First-principles data

tetragonal In<sub>2</sub>Ru<sub>2</sub>YC (space group #123) was studied in BLYP (remark: doubtful: it includes the strain energy of another functional's geometry), where its formation energy per atom equals 0.0 eV per atom. orthorhombic PtRhFeV (space group #47) was studied in TM (remark: doubtful), where its total magnetic moment per atom equals 0.4 μ_B/atom. Within HSE, Cs2Sn2Cl5I (space group Amm2) is found to have a cell volume per atom of 39 Å³/atom. trigonal Sc<sub>2</sub>Sn<sub>2</sub>Se<sub>5</sub> (space group #164) was studied in rev-vdW-DF2, where its cell volume per atom equals 26 Å³/atom. Within PET-MAD-S 1.6+D3(BJ) (machine-learned potential), rhombohedral SrGeF<sub>6</sub> (space group #166) (remark: without LO-TO splitting) is found to have a maximum zone-center phonon frequency (no LO-TO splitting) of 643 1/cm. monoclinic Ga<sub>3</sub>P<sub>2</sub>Sb (space group #8) was studied in r²SCAN, where its cell volume per atom equals 23 Å³/atom. cubic AlZnHgSc (space group #216) (at the lattice parameters of ScAgZnAl) was studied in HSE, where its calculated energy band gap equals 0.0 eV. orthorhombic ScSbGa<sub>2</sub>O<sub>6</sub> (space group #27) was studied in DFT-LDA (remark: doubtful: it includes the strain energy of another functional's geometry), where its excess enthalpy over a mechanical mixture of Pcca ScGaO<sub>3</sub> and Pcca SbGaO<sub>3</sub> equals 15.27 meV/atom. orthorhombic AlGaScN<sub>3</sub> (space group #44) (+1.5% [010] uniaxial strain) was studied in HSE, where its calculated minimum direct band gap equals 3.389 eV. tetragonal Au<sub>2</sub>IrCoSr<sub>8</sub> (space group #139) was studied in BLYP, where its cell volume per atom equals 35 Å³/atom. Within PBEsol+SOC, triclinic CuGd<sub>3</sub>O<sub>6</sub> (space group #2) is found to have a total magnetic moment per atom of 2.1 μ_B/atom. rhombohedral ZnGeSe<sub>2</sub> (space group #160) was studied in r2SCAN+rVV10, where its hole eff. mass (directional harmonic avg.) equals 0.627 m_0. Within r²SCAN, rhombohedral ZnHg<sub>4</sub>SSe<sub>4</sub> (space group #160) is found to have a cell volume per atom of 27 Å³/atom. Within r²SCAN, rhombohedral ZnCdLi<sub>2</sub>Sb<sub>2</sub> (space group #160) is found to have a formation energy per atom of -0.5 eV per atom. Within r²SCAN, tetragonal AlMnRh<sub>2</sub> (space group #123) is found to have a mass per unit volume of 8.812 g/cm3, a ⟨d<sub>NN</sub>⟩ of 2.602 Å, a lattice parameter a of 4.246 Å, a c of 3.008 Å and a Mn-site bond length averaged over the 8 nearest neighbours of 2.602 Å. hexagonal NbLiO<sub>2</sub> (space group #194) was studied in PET-OMat-S+D3(BJ) (machine-learned potential), where its cell volume per atom equals 10 Å³/atom. Experimentally, it has a volume of 9.66 Å³/atom (diffraction). Within AFQMC, triclinic H<sub>2</sub>InCl<sub>5</sub> (space group #1) is found to have an energy of cohesion of 2.667 eV per atom. tetragonal Ga<sub>2</sub>PdPtSr (space group #119) was studied in r²SCAN, where its cell volume per atom equals 20 Å³/atom. hexagonal Ir<sub>3</sub>V (space group #194) was studied in r²SCAN, where its formation energy per atom equals -0.5 eV per atom. Within DFT-LDA, rhombohedral NiCoGeSi<sub>3</sub> (space group #160) is found to have a density of states N(E) averaged over approximately E<sub>F</sub> ± 0.2 eV of 0.193 states/eV per atom. Within GGA-PBEsol, tetragonal Bi<sub>2</sub>LiLa (space group #129) (at the lattice parameters of LaPdBi<sub>2</sub>) is found to have a density of states N(E) averaged over approximately E<sub>F</sub> ± 0.2 eV of 0.281 states/eV per atom. Within r²SCAN, β-MoGe2 (space group I4/mmm) (-3.6% uniaxial strain along [100]) (remark: without LO-TO splitting) is found to have a maximum zone-center phonon frequency (no LO-TO splitting) of 264 1/cm. cubic NbGaO<sub>4</sub> (space group #216) was studied in r²SCAN, where its lowest optical-branch frequency at the BZ center (negative for an imaginary mode) equals 12.41 1/cm, its mean clamped-ion dielectric constant equals 2.351, its directionally averaged long-wavelength refractive index equals 1.533 and its linear birefringence (e-ray index minus o-ray index) equals 0.000. Within HSE, monoclinic Al<sub>3</sub>GaN<sub>3</sub>As (space group #8) is found to have a cell volume per atom of 13 Å³/atom.